Simulation summary

| Crystal | Symmetry | experiment | Functional | Remark | Volume [Å^3/atom] |
|---|---|---|---|---|---|
| eulytine (bismuth orthosilicate) | - | volume 14.28 Å³/atom (diffraction) | r²SCAN | - | 14.4 |
| C15 Cr2Nb | Fd-3m, no. 227 | volume 14.13 Å³/atom (diffraction) | GGA-PBE | - | 14.0 |
| Sc-Co compound Sc2Co | I4/mcm, no. 140 | volume 19.04 Å³/atom (diffraction) | r2SCANh | - | 19.4 |
| CrF2 (chromium(II) fluoride) | P21/c, no. 14 | volume 12.96 Å³/atom (diffraction) | r2SCAN+rVV10 | - | 12.8 |
| HoIr | Pm-3m | volume 19.36 Å³/atom (diffraction) | AM05 | - | 18.9 |
| Cr2K3P3S12 | P21/c, no. 14 | volume 25.68 Å³/atom (diffraction) | BEEF-vdW | it relaxed far from the starting structure | 28.3 |
| rubidium copper zirconium sulfide (RbCuZrS3) | Cmcm, no. 63 | - | LAK | - | 23.2 |
| Nd2Zr2O7 | Fd-3m | volume 13.86 Å³/atom (diffraction) | optB88-vdW | - | 14.1 |